Computed values

r2SCAN gives the Hg_Cd defect (site 1 of 3) in monoclinic Zn2Cd3MgO6 (Cm, No. 8) (1/6 substitution) a unit cell dimension a of 18.56 Å, a unit cell dimension b of 3.408 Å, a unit cell dimension c of 5.240 Å, a ⟨dNN⟩ (dopant site, 4-fold coordination) of 2.307 Å and an atomic volume change ΔΩ/Ω0 of 0.028 %.
r2SCAN gives the Mo_Cu defect in 3R beta-CuCNS (R3m, No. 160) (1/8 substitution) a unit cell dimension a of 3.811 Å, a unit cell dimension c of 16.31 Å, a mean separation between the doped site and its nearest neighbour (NN) of 1.988 Å and an atomic volume change ΔΩ/Ω0 of 0.815 %.
r2SCAN gives Hf substituting for Sc (next to 3 N) in Sc8CN3 (R-3m) (1 in 16) a unit cell dimension a of 6.500 Å, a unit cell dimension c of 16.09 Å, a ⟨dNN⟩ (dopant site, 3-fold coordination) of 2.187 Å and an atomic volume change ΔΩ/Ω0 of -0.428 %.
HSE06 predicts that orthorhombic CdMg2S2Se (Cmc21, No. 36) has a unit cell dimension a of 12.43 Å, a unit cell dimension b of 7.145 Å, a unit cell dimension c of 6.672 Å, a calculated density of 3.410 g/cc, an average nearest-neighbor distance ⟨dNN⟩ of 2.489 Å and a minimum nearest-neighbour distance of 2.452 Å.
r2SCAN predicts that Ru substituting for Fe in Fe2PtPdSi2 (P4mm) (1 in 8) has a unit cell dimension a of 3.565 Å, a unit cell dimension c of 6.275 Å, a ⟨dNN⟩ (dopant site, 8-fold coordination) of 2.500 Å and an atomic volume change ΔΩ/Ω0 of 1.969 %.
r2SCAN predicts that tetragonal CuAg12Au3 (P4/mmm, No. 123) has a unit cell dimension a of 4.107 Å and a unit cell dimension c of 16.11 Å.
In the lab, La2GeI2 (R-3m) shows a = 4.465, c = 32.591 Å (3-layer polytype, diffraction). rev-vdW-DF2 predicts that rhombohedral La2GeI2 (R-3m, No. 166) has a unit cell dimension a of 4.455 Å and a unit cell dimension c of 32.37 Å.
r²SCAN+D3(BJ) predicts that monoclinic WNb2S4Se2 (Cm, No. 8) has a unit cell dimension a of 5.749 Å, a unit cell dimension b of 9.981 Å, a unit cell dimension c of 6.479 Å, a calculated density of 6.134 g/cc, an average nearest-neighbor distance ⟨dNN⟩ of 2.452 Å and a β (conventional cell) of 107.3 degrees.
r2SCAN predicts that Ir substituting for Zr in Ruddlesden-Popper Ba2ZrO4 (I4/mmm) (1 in 5) has a unit cell dimension a of 4.161 Å, a unit cell dimension c of 13.43 Å, a ⟨dNN⟩ (dopant site, 6-fold coordination) of 2.033 Å and an atomic volume change ΔΩ/Ω0 of -1.977 %.
r2SCAN gives Bi substituting for Sn in A15 Mo3Sn (Pm-3n) (1 in 8) a unit cell dimension a of 5.104 Å, a ⟨dNN⟩ (dopant site, 12-fold coordination) of 2.884 Å and an atomic volume change ΔΩ/Ω0 of 0.588 %.
PBEsol gives triclinic Ge6SSe4Te (P1, No. 1) a unit cell dimension a of 3.938 Å, a unit cell dimension b of 6.815 Å and a unit cell dimension c of 10.71 Å.
r2SCAN gives the S_C defect (site 1 of 4) in monoclinic Si2C (Cm, No. 8) (1/12 substitution) a unit cell dimension a of 14.64 Å, a unit cell dimension b of 3.433 Å, a unit cell dimension c of 7.238 Å, a ⟨dNN⟩ (dopant site, 2-fold coordination) of 1.788 Å and an atomic volume change ΔΩ/Ω0 of 3.459 %.